LAK predicts that orthorhombic InGaAsSb (Pmm2) (under biaxial strain of -1.5% in the (001) plane) has a volume of 29.9 Å³ per atom.
PBEsol gives tetragonal Bi₂O₂Se (I4/mmm) a hole mass (harmonic mean over directions) of 0.467 m_e. Experimentally, it has a hole mass of 2.41 m_e (single crystal, longitudinal, ARPES).
PBE predicts that rhombohedral Li₂AgGe (R3̄m) (at p = 6 GPa) has a change in volume of -8.948 %.
r²SCAN gives 8H-ZnS (under biaxial strain of +1.6% in the (0001) plane) a strain normal to the (0001) plane of -0.902 %.
r2SCAN+D3(BJ)-ATM predicts that beta-InSe has a shear modulus (Hill average) of 14.25 GPa, a Young's modulus (Hill average) of 36.11 GPa, an energy relative to the R3m structure of 0.21 meV/atom and a Poisson's ratio (Hill average) of 0.267.
PBE gives tetragonal AgInTe₂ (P4̄m2) a formation energy of -0.27 eV per atom. Experiment gives AgInTe2 (I-42d) a formation enthalpy of -115.1 kJ/mol (powder, 298 K, solid-state EMF at 420-489 K).
PBE predicts that tetragonal CaPdF₄ (I4/mcm) (remark: doubtful) has a hole mass (harmonic mean over directions) of 5.214 m_e.
r²SCAN gives CuS (F-43m) (remark: doubtful: it includes the strain energy of another functional's geometry) an energy relative to the P63/mmc structure of 15.44 meV/atom.